Crystal  Symmetry  Functional  Volume [Å³/atom]  measured
Ag₃ClI₂  Imm2  r2SCAN+rVV10  31.2  -
Ge₂PbS₃  Ama2  vdW-DF3-opt2  22.6  -
ordered PtIn₁.₅Al₀.₅  I4̄2d  GGA-PBEsol  20.4  -
Ba₂Bi  I4/mmm  r2SCAN+rVV10  50.2  -
Cu₂O  Pn3̄m  r2SCAN+rVV10  12.6  volume = 12.96 Å³/atom (diffraction)
Br₂Li₄Se  R3m  r2SCAN+D4  21.6  -
RuTa₂Tc  Fm3̄m  r2SCAN meta-GGA  15.8  -
MnP₂Zn₂  P3̄m1  r2SCAN+rVV10  16.6  -
Cs₃CuSe₄Ti  P2/c  r2SCAN meta-GGA  38.3  -
AuCa₃Na₂Sb₃  Amm2  HSE06 hybrid DFT  27.3  -
LaNbO₆Ti  Pna2₁  DFT-LDA  12.1  -
AsTe₃Tl₃  R3m  r2SCAN+rVV10  33.5  -